DFT results

orthorhombic IrY$_{2}$O$_{6}$ [P2$_{1}$2$_{1}$2$_{1}$] by r2SCAN => shear modulus 38 GPa, E 99 GPa
tetragonal Ni$_{4}$Nb$_{5}$P$_{4}$ [I4/m] by r2SCAN => volume per atom 13.3 Å³/atom
DyOsB2 [Pnma] by r2SCAN => volume per atom 12.4 Å³/atom
Pt15IrSe16 [Fmmm] by r2SCAN => bulk modulus B$_{0}$ 117 GPa
rhombohedral Bi$_{2}$GeTe$_{4}$ [R$\bar{3}$m] by r2SCAN+rVV10 => barrier height for layer gliding 2.32 meV/Å², interlayer sliding barrier (at the harder gap if there are two) 2.32 meV/Å²
tetragonal Co$_{5}$Fe$_{11}$ [P4/mmm] by the RPA on formation and cohesion (on r2SCAN's orbitals) (remark: from ferromagnetic hcp Co) => E$_{f}$ (RPA) -0.05 eV per atom
triclinic Mo$_{6}$InSe$_{4}$S$_{4}$ [P1], (001) slab by r2SCAN => oxygen adsorption energy calculated with the r²SCAN functional 0.46 eV, carbon adsorption energy calculated with the r²SCAN functional 3.43 eV, difference in adsorption energies (C minus O) at the r²SCAN level 2.969 eV
vaterite-type GdBO$_{3}$ [C2/c] by r2SCAN => bulk modulus B$_{0}$ 171 GPa; vs experiment: GdBO3 (monoclinic pseudo-vaterite, C2/c): bulk modulus 170 GPa (nanostructure, 300 K, synchrotron powder XRD in diamond anvil cell)
hexagonal PdMnGe [P$\bar{6}$2m], (11$\bar{2}$1) slab by r2SCAN => surface energy per unit area 1.05 J/m^2
orthorhombic Ta$_{3}$GdO$_{9}$ [Pnma] by r2SCAN (remark: the magnetic order is undecided) => largest atom-resolved magnetic moment 6.89 μ_B, μ_0M_s 0.00 T, ferromagnetic stabilization energy relative to the lowest competing magnetic order 0.0 meV per magnetic atom
cubic Ru$_{2}$HfSc [Fm$\bar{3}$m] by r2SCAN => formation energy from the elements -0.76 eV per atom
Ca5B3N6 [Im-3m] by r2SCAN => volume per atom 14.1 Å³/atom
Ti3CuN [Cmcm], (011) surface by r2SCAN => surface energy per unit area 2.18 J/m^2
orthorhombic GaCu$_{2}$Ca$_{2}$ [Immm] by r2SCAN => bulk modulus B$_{0}$ 55 GPa
cubic NiMn$_{28}$ [I$\bar{4}$3m] by r2SCAN => largest atom-resolved magnetic moment 3.90 μ_B, μ_0M_s 0.00 T, abs((N_↑ − N_↓)/(N_↑ + N_↓)) at E$_{F}$ 0.00 %
OsB [P-6m2], (10-10) surface by RPBE (remark: on the Os side of (10−10), next to Os) => dissociation barrier of adsorbed N$_{2}$ (RPBE) 1.92 eV, activation barrier E$_{a}$ for dissociating gaseous N$_{2}$ on the surface, calculated with the RPBE functional 1.28 eV, RPBE dissociative adsorption energy of N$_{2}$ (adjacent fragments) 0.66 eV, E$_{TS}$ for N$_{2}$ dissociation in RPBE 1.282 eV
hexagonal In$_{3}$CuPd$_{2}$Er$_{3}$ [P$\bar{6}$2m] by r2SCAN => shear modulus 44 GPa, E 113 GPa
triclinic Cr$_{7}$FeMn$_{16}$O$_{32}$ [P$\bar{1}$] by HSE06 => crystal density 4.93 g/cm3, energy above the lowest-energy combination of other phases 11 meV per atom
beta-Ga2O3 [C2/m], Cu on Ga's site by the study of a defect (r2SCAN, against HSE06's band edges) => ΔH$_{f}$ of the defect at E$_{F}$ = E$_{VBM}$ + E$_{g}$/2 in its most favorable growth limit 1.00 eV
orthorhombic InAgTeSe [I2$_{1}$2$_{1}$2$_{1}$], neutral selenium vacancy by r2SCAN => change in total supercell magnetisation on introducing a vacancy 0.00 μ_B
orthorhombic Al$_{3}$Sr$_{3}$Si$_{2}$ [Cmcm] by r2SCAN => volume per atom 26.9 Å³/atom
hexagonal Fe$_{3}$TcZr$_{2}$ [P6$_{3}$/mmc] by r2SCAN => shear modulus 65 GPa, E 171 GPa
monoclinic Ti$_{2}$Mn$_{3}$Li$_{3}$O$_{10}$ [C2/m] by r2SCAN+U => magnetization M 0.00 μ_B/atom
monoclinic CuLi$_{2}$F$_{4}$ [Pc] by r2SCAN => magnetization M 0.00 μ_B/atom